Simulation summary

When orthorhombic tricobalt tetraoxide (Co3O4) in Cmmm (compare: structure) is calculated with LDA against the same structure, the total energy in the local density approximation minus that of the lower structure in the attempt's report is 35 meV/atom.
When tetragonal At6K2Pt in P4/mnc is calculated with r2SCAN+rVV10, the ρ is 7.14 g/cm3 and the decomposition energy (negative if stable) is -12 meV/atom.
When tetragonal Al2Co2Ni in I4/mmm is calculated with r2SCAN, the cell volume per atom is 12 Å³ per atom.
When tetragonal Be2CaN2 in I4/mcm is calculated with G₀W₀@r2SCAN, before the exciton, the calculated E_g (G0W0, no excitonic correction) is 3.42 eV.
We ran r2SCAN on monoclinic B2La5N6 in C2/m and found that its cell volume per atom is 16 Å³ per atom. In the lab, it shows a volume of 15.60 Å³/atom (diffraction).
We ran r2SCAN+rVV10 on Ca2Bi in P-62m and found that its ρ is 4.92 g/cm3, its crystal binding energy relative to isolated atoms is 3.17 eV/atom and its N(E_F) is 0.389 per eV per atom.
We ran r2SCAN+U on monoclinic F8Fe3 in C2/m and found that its cell volume per atom is 13 Å³ per atom.
When tetragonal Mn2O6Ti in P42/mnm is calculated with r2SCAN, the current spin polarization P (maximized over direction) is 0.0 %, the maximal altermagnetic spin-splitting energy is 0.00 eV, the mean altermagnetic band splitting is 0.000 eV and the energy of the lowest non-altermagnetic order relative to the lowest altermagnetic order is -8.9 meV per magnetic atom.
When Ba3Ir7Zn4In4 in Cmmm is calculated with r2SCAN, the maximum on-site magnetic moment is 0.35 Bohr magnetons, the magnetisation μ_0M is 0.02 T, the absolute value of the spin polarization at E_F is 15 % and the magnetic energy difference ΔE = E_other − E_FM (lowest-energy other order) is 2 meV per magnetic atom.
We ran r2SCAN+U+rVV10 on MnBrCl2 in C2/m and found that its maximum on-site magnetic moment is 3.79 Bohr magnetons, its magnetisation μ_0M is 0.00 T and its magnetic energy difference ΔE = E_other − E_FM (lowest-energy other order) is -11 meV per magnetic atom.
When tetragonal FePbSb2Te5 in P42/m is calculated with r2SCAN+rVV10, the enthalpy of formation is -0.1 eV/atom.
When monoclinic AsIr2PS2 in P21 is calculated with HSE06, the calculated minimum direct band gap is 3.12 eV.
We ran HSE06 on KAlO2 in P212121 and found that its calculated minimum direct band gap is 5.88 eV.
We ran PBE on La3V4O12 in Pmm2 and found that its maximum on-site magnetic moment is 0.58 Bohr magnetons, its magnetisation μ_0M is 0.01 T and its absolute value of the spin polarization at E_F is 1 %.
We ran LDA on trigonal Co5Cu2Li2O10 in P-3m1 (compare: mixture) and found that its LDA equilibrium volume is 8.54 Å³ per atom, its E_form calculated within the LDA is -1.430 eV/atom and its largest atomic magnetic moment in the local density approximation is 0.29 Bohr magnetons.
When monoclinic K2Se4Si in C2/m is calculated with r2SCAN+rVV10, the cell volume per atom is 30 Å³ per atom.
When cubic Cl6ReTl in F-43m is calculated with r2SCAN, the modulus of elasticity in shear is 4 GPa and the elastic modulus is 10 GPa.
When Mn2(SO4)3 in P-1 is calculated with r2SCAN, the net spin moment is 0.0 μB per atom.
We ran r2SCAN on orthorhombic CuF7GaNa2 in Imma and found that its maximum on-site magnetic moment is 0.77 Bohr magnetons, its magnetisation μ_0M is 0.00 T and its magnetic energy difference ΔE = E_other − E_FM (lowest-energy other order) is -28 meV per magnetic atom.
When Ta3ReS6 in P63/mcm is calculated with r2SCAN, the compression modulus is 136 GPa.
We ran r2SCAN on monoclinic NiS2Zr in C2/m and found that its cell volume per atom is 17 Å³ per atom.
When rhombohedral Bi2CdK4 in R-3m is calculated with r2SCAN+rVV10, the cell volume per atom is 46 Å³ per atom.
When monoclinic thallium sesquioxide (Tl2O3) in C2/m is calculated with HSE06 with spin-orbit coupling, the calculated VBM–CBM gap is 0.3 eV. In experiments on Tl2O3 (Ia-3), the band gap is 1.4 eV.
When corundum-type In2O3 in R-3c is calculated with HSE06, the calculated VBM–CBM gap is 2.7 eV. In the lab, In2O3 (R-3c) shows an optical gap of 3.7 eV (corundum (α)).
When monoclinic ordered Ba2.5Sr0.5O5C in C2 is calculated with r2SCAN, the ρ is 5.76 g/cm3, the decomposition energy (negative if stable) is 60 meV/atom and the crystal binding energy relative to isolated atoms is 5.64 eV/atom.
We ran r2SCAN+D4 on Hg2AlBr4 in P-1 and found that its enthalpy of formation is -0.9 eV/atom.
We ran r2SCANh on orthorhombic N2O3Ti3 in Cmcm and found that its enthalpy of formation is -2.6 eV/atom.
We ran r2SCAN+rVV10 on orthorhombic YFO (YFeO3) in Pnma and found that its ρ is 5.17 g/cm3, its decomposition energy (negative if stable) is 41 meV/atom and its crystal binding energy relative to isolated atoms is 6.40 eV/atom. In the lab, it shows a density of 5.667 g/cm³ (perovskite, from unit-cell volume).
When Nb3O7 in I-4m2 is calculated with PBEsol, the calculated VBM–CBM gap is 0.0 eV.
We ran r2SCAN on rhombohedral Al3B2F3O6 in R32 and found that its cell volume per atom is 9 Å³ per atom.
When tetragonal Ba2Bi2CaMn2O2 in I4/mmm is calculated with r2SCAN, the ρ is 6.66 g/cm3, the decomposition energy (negative if stable) is 50 meV/atom and the crystal binding energy relative to isolated atoms is 4.18 eV/atom.
We ran r2SCAN+rVV10 on cubic Cs6I2O in Fm-3m and found that its ρ is 3.67 g/cm3, its crystal binding energy relative to isolated atoms is 2.25 eV/atom and its N(E_F) is 0.348 per eV per atom.